First-principles data

1. orthorhombic ordered Cd0.5Zn0.5O (space group Pmc21), +3% strain along the [001] axis, no transverse cell relaxation: PBE strain energy 5.998 meV atom⁻¹, tension-positive uniaxial stress 4.659 GPa
2. cubic Zn2Co3C (space group P4332): PBE volume per atom 10.4 A^3/atom
3. trigonal PdNa2C2 (space group P-3m1): PBEsol calculated bandgap energy 0.73 eV; vs lab value: smallest direct gap = 2.09 eV (powder, diffuse reflectance)
4. rock salt CrN: LDA (remark: not the ground state) bulk modulus B 325 GPa; vs lab value: bulk modulus = 257 GPa (powder, 300 K, synchrotron X-ray diffraction in a large-volume press)
5. CsCl-type AuLi: LDA (remark: doubtful) average vF 11.53 10⁵ m/s
6. wurtzite LiF (space group P63mc), -1% biaxial strain in the (0001) plane: GW (G0W0@PBE) calculated Eg^dir 12.12 eV; vs lab value: unstrained LiF (Fm-3m): band gap = 14.2 eV (bulk)
7. CdCl2-type CoCl2 (space group R-3m), under uniaxial strain of -1.6% in the [11-20] direction: vdW-DF-C09 lowest Γ-point phonon frequency excluding acoustic modes (imaginary reported as negative) 166.4 cm⁻¹
8. monoclinic BiMgSbSe4 (space group C2/m), +2% strain along the [100] axis, no transverse cell relaxation: PBE calculated bandgap energy 1.04 eV
9. monoclinic V2Mo2S7Se (space group Pm): PBE+D3(BJ) density of states N(E) averaged over approximately EF ± 0.4 eV 0.314 states/eV per atom, electron spin polarization in an energy window around EF -20.82 %, max. atomic spin moment ms 0.685 μ_B
10. 8H-ZnS (space group P63mc), under biaxial strain of -2% in the (0001) plane: PBEsol volume per atom 18.7 A^3/atom; vs lab value: unstrained ZnS (8-layer polytype, P63mc): volume = 19.71 Å³/atom (diffraction)
11. hexagonal AlSc2As3 (space group P-6m2): PBEsol ΔHf -0.89 eV per atom
12. cubic RuSrO3 (space group Pm-3m): HSE06 magnetization M 0.40 μB per atom; vs lab value: RuSrO3 (orthorhombic perovskite, Pnma): saturation moment per atom = 0.28 μB
13. trigonal MoNbTaP3 (space group P3m1): PET-OMat-S (machine-learned potential) elastic constant C44 181.7 GPa, Poisson's ratio (Hill) 0.237, polycrystalline longitudinal sound velocity 6.610 km s⁻¹, aggregate shear-wave velocity VS 3.881 km s⁻¹, Debye temperature from elastic constants 513.5 K
14. trigonal SbPbBiO6 (space group P312): PBE (remark: doubtful) calculated bandgap energy 0.94 eV
15. monoclinic ordered Ge0.5Si0.5O2 (space group Cm), under biaxial strain of -3% in the (100) plane: PET-MAD-S 1.6 (machine-learned potential) volume per atom 17.8 A^3/atom
16. tetragonal LaOF (space group P4/nmm), under uniaxial strain of -1.2% in the [110] direction: PBEsol mean transverse normal strain 0.305 %
17. rhombohedral YLa3O6 (space group R-3), under biaxial strain of -2% in the (0001) plane: LDA (remark: doubtful) harmonic average of the effective mass of holes over crystal directions 4.205 m_e
18. cubic CuW (space group Pm-3m): LDA+SOC (remark: doubtful: it includes the strain energy of another functional's geometry) ΔHf 0.61 eV per atom
19. Ge2Ga2O5 (space group P-3m1): rev-vdW-DF2 average electron effective mass 0.96 m_e
20. orthorhombic Ti2MoNbSi4 (space group Pmm2): PET-MAD-S 1.6 (machine-learned potential) (remark: doubtful: it relaxed to a cell whose proportions differ from the given one's by over 8%) lowest Γ-point phonon frequency excluding acoustic modes (imaginary reported as negative) 134.4 cm⁻¹
21. trigonal SnVSe2S2 (space group P3m1): LDA density of states N(E) averaged over approximately EF ± 0.2 eV 0.397 states/eV per atom, electron spin polarization in an energy window around EF 66.22 %, max. atomic spin moment ms 1.020 μ_B
22. Cd2BeSe3 (space group P3m1): PBEsol ΔHf -0.53 eV per atom
23. rhombohedral PtTi (space group R-3m): r2SCAN (remark: doubtful: it includes the strain energy of another functional's geometry) ΔHf -0.61 eV per atom
24. tetragonal AuSbS2 (space group P4mm): revPBE+D3(BJ) volume per atom 21.0 A^3/atom
25. HfSnO4 (space group Pmma), -4.5% biaxial strain in the (100) plane: PBEsol0 calculated Eg^dir 5.856 eV
26. tetragonal ordered Sc0.5Ga0.5N (space group P4/mmm): PBEsol volume per atom 10.4 A^3/atom
27. tetragonal ZnK2H2Br2 (space group P4/mmm): PBE+D3 harmonic average of the effective mass of holes over crystal directions 0.746 m_e
28. tetragonal NiCuRu (space group I4mm): PBEsol D_calc 10.46 g/cc, ⟨dNN⟩ 2.511 Å, a 2.554 Å, mean bond length between the Cu site and its 12 nearest neighbours 2.575 Å
29. cubic In4P3N (space group P-43m): SevenNet-l3i5 (machine-learned potential) volume per atom 23.1 A^3/atom
30. orthorhombic SnGeHf2O8 (space group Cmm2): r2SCAN harmonic average of the effective mass of holes over crystal directions 1.833 m_e
31. Sn3Ge3N8 (space group Pm), +2.25% biaxial strain in the (001) plane, other dimensions held: PBEsol calculated Eg^dir 0.559 eV
32. trigonal ZnCaO2 (space group P3m1), under biaxial strain of -1% in the (0001) plane: PET-OMat-S (machine-learned potential) volume per atom 11.9 A^3/atom